AM05 predicts that Al2Ir3Ta (P4/mmm, no. 123) has an average volume per atom of 14.0 Å3/atom.
PBEsol gives Zr2BaAs2 (I4/mmm, no. 139) an average volume per atom of 25.3 Å3/atom.
r2SCAN+SOC gives W4C3 (Cmmm) an average volume per atom of 11.2 Å3/atom.
PET-OMat-S (machine-learned potential) gives cubic antiperovskite Ca3GeO (under uniaxial strain of +0.75% in the [001] direction) an average volume per atom of 21.4 Å3/atom. Measurements on unstrained Ca3GeO (Pm-3m) find a volume of 21.14 Å³/atom (diffraction).